We ran SCAN+rVV10 on PbZnSe2 in I-42d, #122 and found that its calculated lowest direct band-gap energy E_dir is 1.337 eV.
We ran DD-RSH-CAM on Tl2ZrBr5I in I4mm, #107 and found that its calculated lowest direct band-gap energy E_dir is 4.463 eV.
We ran HSE on MgY2HfO6 in R-3 (on the lattice of MgLa2HfO6) and found that its calculated lowest direct band-gap energy E_dir is 5.746 eV.
When SrCu2Te2 in I4/mmm, #139 is calculated with GGA-PBEsol, the calculated lowest direct band-gap energy E_dir is 0.270 eV.
When calcite (calcium carbonate) (biaxially strained by +1.5% in the (10-10) plane) is calculated with HSE, the calculated lowest direct band-gap energy E_dir is 7.218 eV.
When Be2Zn3Se4Te in R3m, #160 is calculated with HSE, the calculated lowest direct band-gap energy E_dir is 2.512 eV.
When K2NaLiSSe in Pmm2 (+1% biaxial strain in the (100) plane, other dimensions held) is calculated with vdW-DF-C09, the calculated lowest direct band-gap energy E_dir is 2.543 eV.
We ran HSE on NaLiIn2Te4 in I-4, #82 (shear strain of +3% between the [001] and [100] directions) and found that its calculated lowest direct band-gap energy E_dir is 2.128 eV.
We ran HSE on TiSnPt2Se8 in P2/m, #10 and found that its calculated lowest direct band-gap energy E_dir is 0.759 eV.
When ZrSe2Br2 in C2/m is calculated with LDA, the calculated lowest direct band-gap energy E_dir is 1.099 eV.
When CaZn2SO6 in R-3, #148 is calculated with DD-r2SCANH, the calculated lowest direct band-gap energy E_dir is 6.199 eV.
When tellurium dioxide in C2, #5 is calculated with r2SCANh, the calculated lowest direct band-gap energy E_dir is 3.872 eV. Experimentally, TeO2 (alpha-TeO2 (paratellurite), P41212) has a smallest direct gap of 3.79 eV (powder, diffuse reflectance spectroscopy).
When BiN2F5 in Immm, #71 (same cell size and shape as SbN2F5) is calculated with r²SCAN, the calculated lowest direct band-gap energy E_dir is 3.243 eV.
We ran LMBJ on B2NP in I-42d and found that its calculated lowest direct band-gap energy E_dir is 3.287 eV.
We ran HISS on Mg4ZnS2Se3 in Imm2, #44 (biaxially strained by +1.5% in the (001) plane) and found that its calculated lowest direct band-gap energy E_dir is 4.064 eV.
When M'-YTaO4 in P2/c (-0.5% biaxial strain in the (010) plane) is calculated with LDA, the calculated lowest direct band-gap energy E_dir is 4.376 eV. As measured, unstrained YTaO4 (C2/c) has a band gap of 5.0 eV (transmittance).